{"compound": "YAg2", "space_group": "#139", "method": "PBEsol", "DOS within ~0.2 eV of E_F [states/eV per atom]": 0.409, "mean carrier speed at the Fermi energy [10⁵ m/s]": 5.721, "VRH shear modulus G [GPa]": 33.25, "E_Hill [GPa]": 88.58, "C11 [GPa]": 105.5, "C12 [GPa]": 79.98}
{"compound": "hcp Sc", "space_group": "P63/mmc", "system": "at 4.5 GPa", "method": "PW91", "DOS within ~0.2 eV of E_F [states/eV per atom]": 1.873, "mean carrier speed at the Fermi energy [10⁵ m/s]": 2.424}
{"compound": "NiSi2", "space_group": "Fm-3m", "system": "+3% shear strain between [001] and [110]", "experiment": "unstrained NiSi2 (Fm-3m): plasma energy 4.6 eV", "method": "PBEsol", "DOS within ~0.2 eV of E_F [states/eV per atom]": 0.299, "mean carrier speed at the Fermi energy [10⁵ m/s]": 6.363, "Drude ħω_p (rms average over x, y and z) [eV]": 5.541, "orientationally averaged ρλ figure of merit [10⁻¹⁶ Ω m²]": 12.73, "strain energy per atom [meV atom⁻¹]": 2.779, "shear stress [GPa]": 2.363}
{"compound": "rock-salt zirconium nitride", "space_group": "#225", "system": "-2.25% biaxial strain parallel to (001)", "experiment": "ZrN (Fm-3m): plasma energy 7.35 eV (film, 295 K, Drude-Lorentz fit to published optical spectra), plasma energy 8.08 eV (film, Drude-Lorentz fit to a published dielectric function), plasma energy 8.07 eV (film, 295 K, Drude-Lorentz fit to published optical spectra)", "method": "PBE", "DOS within ~0.2 eV of E_F [states/eV per atom]": 0.325, "mean carrier speed at the Fermi energy [10⁵ m/s]": 10.18, "Drude ħω_p (rms average over x, y and z) [eV]": 8.974, "basal-plane Drude plasma energy ħω_p [eV]": 9.086, "c-axis Drude plasma frequency [eV]": 8.746, "orientationally averaged ρλ figure of merit [10⁻¹⁶ Ω m²]": 6.516}
{"compound": "CoSn", "space_group": "#221", "method": "r2SCAN", "DOS within ~0.2 eV of E_F [states/eV per atom]": 0.292, "spin polarization around the Fermi energy [%]": 40.36, "maximum local spin moment [Bohr magnetons]": 1.108, "Drude ħω_p (rms average over x, y and z) [eV]": 5.211, "orientationally averaged ρλ figure of merit [10⁻¹⁶ Ω m²]": 15.08}
{"compound": "ruthenium aluminide", "space_group": "#198", "method": "LDA", "DOS within ~0.2 eV of E_F [states/eV per atom]": 0.758}
{"compound": "hexagonal WC", "space_group": "P-6m2", "system": "+0.75% biaxial strain in the (10-10) plane", "method": "PBEsol", "DOS within ~0.2 eV of E_F [states/eV per atom]": 0.143, "Drude ħω_p (rms average over x, y and z) [eV]": 3.206, "orientationally averaged ρλ figure of merit [10⁻¹⁶ Ω m²]": 26.30, "strain energy per atom [meV atom⁻¹]": 3.137, "mean in-plane stress (negative in compression) [GPa]": 6.580}
{"compound": "B2 ZrRu", "space_group": "#221", "method": "PBEsol", "DOS within ~0.2 eV of E_F [states/eV per atom]": 0.307, "mean carrier speed at the Fermi energy [10⁵ m/s]": 6.942, "VRH shear modulus G [GPa]": 85.23, "E_Hill [GPa]": 223.8, "C11 [GPa]": 357.3, "C12 [GPa]": 120.7}
{"compound": "Zr3WN4", "space_group": "Pm-3m", "method": "r2SCAN", "DOS within ~0.2 eV of E_F [states/eV per atom]": 0.468}
{"compound": "Mo2NbCN2", "space_group": "#156", "system": "constrained to the Ta2NbCN2 lattice", "method": "PBE", "DOS within ~0.2 eV of E_F [states/eV per atom]": 0.337}
{"compound": "TaNb2N3", "space_group": "#187", "method": "r2SCAN", "DOS within ~0.2 eV of E_F [states/eV per atom]": 0.061}
{"compound": "rock-salt titanium nitride", "space_group": "#225", "system": "uniaxial strain ε = +1% along [111]", "experiment": "unstrained TiN (Fm-3m): plasma energy 7 eV", "method": "RPBE", "DOS within ~0.2 eV of E_F [states/eV per atom]": 0.448, "mean carrier speed at the Fermi energy [10⁵ m/s]": 6.689, "Drude ħω_p (rms average over x, y and z) [eV]": 7.435, "basal-plane Drude plasma energy ħω_p [eV]": 7.483, "c-axis Drude plasma frequency [eV]": 7.339, "orientationally averaged ρλ figure of merit [10⁻¹⁶ Ω m²]": 6.195}
{"compound": "theta-tantalum nitride", "space_group": "#187", "system": "at 6 GPa", "method": "PBE", "DOS within ~0.2 eV of E_F [states/eV per atom]": 0.034}
{"compound": "A15 trivanadium silicide", "method": "optB88-vdW", "DOS within ~0.2 eV of E_F [states/eV per atom]": 1.550}
{"compound": "rutile-type rhodium dioxide", "system": "at 6 GPa", "method": "PBEsol", "DOS within ~0.2 eV of E_F [states/eV per atom]": 0.579, "Drude ħω_p (rms average over x, y and z) [eV]": 3.833, "basal-plane Drude plasma energy ħω_p [eV]": 4.017, "c-axis Drude plasma frequency [eV]": 3.436, "orientationally averaged ρλ figure of merit [10⁻¹⁶ Ω m²]": 10.82, "(ρλ)_ab [10⁻¹⁶ Ω m²]": 10.37}
{"compound": "L12 TiPd3", "system": "uniaxial strain ε = -1.6% along [001]", "method": "PBEsol", "remark": "doubtful", "DOS within ~0.2 eV of E_F [states/eV per atom]": 0.317}
{"compound": "MoP", "space_group": "P-6m2", "system": "+1.6% uniaxial strain along [0001]", "method": "LDA (VWN)", "DOS within ~0.2 eV of E_F [states/eV per atom]": 0.376, "mean carrier speed at the Fermi energy [10⁵ m/s]": 6.401, "Drude ħω_p (rms average over x, y and z) [eV]": 5.577, "basal-plane Drude plasma energy ħω_p [eV]": 5.232, "c-axis Drude plasma frequency [eV]": 6.208, "orientationally averaged ρλ figure of merit [10⁻¹⁶ Ω m²]": 11.07}
{"compound": "WMoN2", "space_group": "#156", "method": "PBE", "DOS within ~0.2 eV of E_F [states/eV per atom]": 0.659, "mean carrier speed at the Fermi energy [10⁵ m/s]": 3.623}
{"compound": "Li3In2", "space_group": "#166", "method": "RPBE", "DOS within ~0.2 eV of E_F [states/eV per atom]": 0.224}
{"compound": "LiRhIn2", "space_group": "#225", "method": "PBEsol", "DOS within ~0.2 eV of E_F [states/eV per atom]": 0.365, "mean carrier speed at the Fermi energy [10⁵ m/s]": 9.097, "VRH shear modulus G [GPa]": 42.36, "E_Hill [GPa]": 112.0, "C11 [GPa]": 129.9, "C12 [GPa]": 92.39}
{"compound": "TiHfCAs", "space_group": "#156", "method": "revPBE", "DOS within ~0.2 eV of E_F [states/eV per atom]": 0.735, "mean carrier speed at the Fermi energy [10⁵ m/s]": 2.646}
{"compound": "MoPd3", "space_group": "#139", "method": "r2SCAN", "DOS within ~0.2 eV of E_F [states/eV per atom]": 0.711, "mean carrier speed at the Fermi energy [10⁵ m/s]": 4.005, "VRH shear modulus G [GPa]": 95.09, "E_Hill [GPa]": 250.9, "C11 [GPa]": 311.2, "C12 [GPa]": 207.4}
{"compound": "NbTi2C3", "space_group": "#164", "method": "PBEsol", "DOS within ~0.2 eV of E_F [states/eV per atom]": 0.277, "Drude ħω_p (rms average over x, y and z) [eV]": 5.036, "basal-plane Drude plasma energy ħω_p [eV]": 4.854, "c-axis Drude plasma frequency [eV]": 5.383, "orientationally averaged ρλ figure of merit [10⁻¹⁶ Ω m²]": 11.96, "(ρλ)_ab [10⁻¹⁶ Ω m²]": 12.98}
{"compound": "MoTiN2", "space_group": "#187", "method": "r2SCAN", "DOS within ~0.2 eV of E_F [states/eV per atom]": 0.552, "mean carrier speed at the Fermi energy [10⁵ m/s]": 2.475, "Drude ħω_p (rms average over x, y and z) [eV]": 3.426, "basal-plane Drude plasma energy ħω_p [eV]": 3.664, "c-axis Drude plasma frequency [eV]": 2.892, "orientationally averaged ρλ figure of merit [10⁻¹⁶ Ω m²]": 11.60}
{"compound": "face-centered cubic iridium", "experiment": "Ir (Fm-3m): product of resistivity and mean free path 3.8 10⁻¹⁶ Ω m² (film, 295 K, by Fuchs' model, Fuchs-Sondheimer fit of resistivity against thickness)", "method": "RPBE", "DOS within ~0.2 eV of E_F [states/eV per atom]": 0.983, "mean carrier speed at the Fermi energy [10⁵ m/s]": 7.471, "Drude ħω_p (rms average over x, y and z) [eV]": 10.29, "orientationally averaged ρλ figure of merit [10⁻¹⁶ Ω m²]": 3.778}
{"compound": "rock-salt yttrium arsenide", "space_group": "#225", "method": "r2SCAN", "DOS within ~0.2 eV of E_F [states/eV per atom]": 0.077, "Drude ħω_p (rms average over x, y and z) [eV]": 1.751, "orientationally averaged ρλ figure of merit [10⁻¹⁶ Ω m²]": 99.94}
{"compound": "bcc molybdenum", "system": "at 5 GPa", "experiment": "Mo (Im-3m) at ambient pressure: C12 176 GPa (single crystal, 293 K, ultrasonic); Mo (bcc, Im-3m) at ambient pressure: shear modulus 125 GPa (polycrystal), Young's modulus 330 GPa, C11 460 GPa (single crystal, 298 K)", "method": "PBEsol", "DOS within ~0.2 eV of E_F [states/eV per atom]": 0.615, "mean carrier speed at the Fermi energy [10⁵ m/s]": 8.130, "VRH shear modulus G [GPa]": 131.6, "E_Hill [GPa]": 344.8, "C11 [GPa]": 524.9, "C12 [GPa]": 191.1}
{"compound": "Co2HfSi2", "space_group": "I4/mmm", "method": "SCAN", "DOS within ~0.2 eV of E_F [states/eV per atom]": 0.406}
{"compound": "VMo3N4", "space_group": "#187", "method": "LDA", "DOS within ~0.2 eV of E_F [states/eV per atom]": 0.469}
{"compound": "TiIrNiAl", "space_group": "#99", "method": "PBEsol", "DOS within ~0.2 eV of E_F [states/eV per atom]": 0.819, "mean carrier speed at the Fermi energy [10⁵ m/s]": 3.397, "VRH shear modulus G [GPa]": 77.50, "E_Hill [GPa]": 206.5, "C11 [GPa]": 302.8, "C12 [GPa]": 137.9}
{"compound": "NbRh3", "space_group": "#221", "method": "r2SCAN", "DOS within ~0.2 eV of E_F [states/eV per atom]": 0.526, "mean carrier speed at the Fermi energy [10⁵ m/s]": 5.549, "VRH shear modulus G [GPa]": 157.9, "E_Hill [GPa]": 397.3, "C11 [GPa]": 430.4, "C12 [GPa]": 195.7}
{"compound": "TaWMo2", "space_group": "#216", "method": "PBEsol", "DOS within ~0.2 eV of E_F [states/eV per atom]": 0.426, "mean carrier speed at the Fermi energy [10⁵ m/s]": 7.455, "VRH shear modulus G [GPa]": 120.3, "E_Hill [GPa]": 314.7, "C11 [GPa]": 474.3, "C12 [GPa]": 173.7}